Simulation summary

When CuGaS2 (I-42d) is measured, the volume is 18.72 Å³/atom (diffraction). We ran SevenNet-0 (machine-learned potential) on CuGaS2 [R3m] and found that its mean atomic volume is 19.4 A^3/atom.
We ran PET-MAD-S 1.6 (machine-learned potential) on RaSSrTe [R3m] and found that its mean atomic volume is 36.5 A^3/atom.
We ran N12 on ordered AlP0.4As0.2Sb0.4 [R3m] (R3m configuration, 43% heteroatomic pairs) (remark: doubtful: it includes the strain energy of another functional's geometry) and found that its energy relative to the R3m ordering with 29% unlike pairs is 1.647 meV per atom.
We ran r²SCAN+D3(BJ) on ordered In0.125Ga0.875Se0.875S0.125 [P3m1] (+1% (0001) biaxial strain) and found that its CBM effective mass is 0.15 m0.